- L12 PdCu3 (Pm-3m): rVV10 a 3.744 Å [measured: a = 3.662 Å (α', ordered Cu3Au type)]
- alunite (KAl$_{3}$(SO$_{4}$)$_{2}$(OH)$_{6}$): r²SCAN binding energy per atom relative to free atoms 4.72 eV/atom
- NdAlGe (I41md): optB88-vdW E$_{form}$ -0.72 eV/atom
- monoclinic BiCdO$_{2}$Cl (P2$_{1}$/m): r²SCAN volume per atom 19.0 Å³/atom [measured: volume = 18.65 Å³/atom (293 K, diffraction)]
- wurtzite GaN (P6$_{3}$mc): BLYP total (electronic + ionic) dielectric constant 11.2 [measured: static permittivity = 10 (wurtzite, average)]
- antifluorite K$_{2}$S: r²SCAN volume per atom 33.9 Å³/atom [measured: volume = 33.65 Å³/atom (diffraction)]
- orthorhombic K$_{4}$Nb$_{2}$S$_{11}$ (Pca2$_{1}$): HSE calculated E$_{g}$^dir 2.33 eV
- orthorhombic CeNiC$_{2}$ (Amm2): B3LYP m$_{spin}$(Ce) 0.98 μ_B [measured: ordered moment = 0.25 μB (orthorhombic CeNiC2 type, for Ce, neutron diffraction)]
- tetragonal Tl$_{2}$Ba$_{2}$CaCu$_{2}$O$_{8}$ (I4/mmm): r2SCAN0 Debye temperature θ$_{D}$ 364 K [measured: Debye temperature = 255 K (calorimetric, low-temperature limit)]
- orthorhombic BaV$_{2}$O$_{6}$·H$_{2}$O (P2$_{1}$2$_{1}$2$_{1}$): RPBE (remark: it relaxed far from the starting structure) E$_{form}$ -2.15 eV/atom
- monoclinic AuTeI (P2$_{1}$/c): MS2 a 7.612 Å, cell parameter along the b axis 7.728 Å, cell parameter along the c axis 7.261 Å, β angle 104.54 deg [measured: a = 7.313, b = 7.624, c = 7.255 Å (crystal structure determination, on the paper's own axes)]
- γ-CuBr (F-43m): LAK a 5.779 Å [measured: a = 5.691 Å (sphalerite, 298 K)]
- rock-salt YbS (Fm$\bar{3}$m): r2SCAN+D3 (remark: without LO-TO splitting) maximum zone-center phonon frequency (no LO-TO splitting) 237 cm^-1 [measured: zone-centre TO phonon = 203 cm⁻¹ (77 K, IR)]
- ilmenite FeTiO$_{3}$ (R$\bar{3}$): r2SCAN+rVV10 K$_{0}$ 207 GPa [measured: bulk modulus = 170 GPa (ilmenite, refined with K' = 8)]
- monoclinic Ag$_{2}$In$_{2}$GeSe$_{6}$ (Cc), at the r2SCAN+rVV10 geometry: B3LYP calculated E$_{gap}$ 1.64 eV [measured: optical gap = 1.59 eV (single crystal, 200 K)]
- rock-salt BaO: r²SCAN highest zone-center phonon frequency with LO-TO splitting 404 cm^-1, longitudinal optical phonon frequency at the Γ point 404 cm^-1 [measured: zone-centre LO phonon = 440 cm⁻¹]